compound, space group, system, theory, mean atomic volume [Å3/atom], measured
Nb₃Ni₂, "P6₃/mmc, hexagonal", -, r2SCAN meta-GGA, 16.5, -
Al₂Au₂Mg₂Sr, "R3̄m, rhombohedral", -, rev-vdW-DF2, 22.6, -
CSe₂ (carbon diselenide), "P4₂/mnm, tetragonal", -, HSE06+D3, 35.6, -
Cr₂PdTe₆, "P3̄1m, trigonal", -, rev-vdW-DF2, 25.2, -
AgB₂F₈Ni, "P3̄m1, trigonal", -, DFT (PBEsol), 13.2, -
CrRh₄, "I4/m, tetragonal", "(001) biaxial strain, ε = -2%", r2SCAN meta-GGA, 13.4, -
AlB2-type zirconium diboride, "P6/mmm, hexagonal", "ε_[0001] = -2%, uniaxial", r2SCAN meta-GGA, 10.2, unstrained ZrB2 (P6/mmm): volume 10.18 Å³/atom (diffraction)
C3H7NO2, P-1, -, r2SCAN+D3(BJ)-ATM, 9.0, volume 9.91 Å³/atom (diffraction)
Mo2Cu3Ni3, P-6m2, -, DFT (PBEsol), 12.0, -
AlNbO₆Sr₂, "P4/mmm, tetragonal", -, DFT (PBEsol), 12.0, -
AgPd₃Sc₂, "P4mm, tetragonal", "(001) biaxial strain, ε = +1%", MACE-MPA-0 (machine-learned potential), 17.9, -
Co₄CuPt, "P6̄, hexagonal", -, DFT-LDA, 11.1, -
Y5P4S, Immm, -, DFT (PBEsol), 21.7, -
NiTe, I4/m, -, r2SCAN meta-GGA, 20.0, NiTe (P63/mmc): volume 18.45 Å³/atom (diffraction)
pseudobrookite-type magnesium dititanate, -, "(010) biaxial strain, ε = -0.8%", GFN1-xTB (tight binding), 9.9, unstrained MgTi2O5 (Cmcm): volume 11.37 Å³/atom (diffraction)
At₂ClLa, "R3m, rhombohedral", -, PET-MAD-S 1.6+D3(BJ) (machine-learned potential), 39.5, -